Simulation summary

high-pressure O3U by r2SCAN meta-GGA -> a-axis length 5.242 Å, unit cell dimension b 5.486 Å, length of lattice vector c 7.507 Å, theoretical density 8.801 g/cm^3; vs experiment: a = 5.224 Å (X-ray diffraction, on the paper's own axes), density = 8.85 g/cm³ (η, X-ray)
AlGa4N8ScY2 (space group Amm2, orthorhombic), -3% uniaxial strain along [001], other dimensions held by HLE16 -> median energy of optical excitations 6.742 eV
Mn3AuN (space group P-4m2), +1.5% biaxial strain in the (110) plane by r2SCAN meta-GGA -> volume per atom 13.4 Å^3/atom
MgZnO2 (space group I-42d), -0.75% biaxial strain in the (001) plane by DFT (PBEsol) -> total (electronic + ionic) dielectric constant 7.3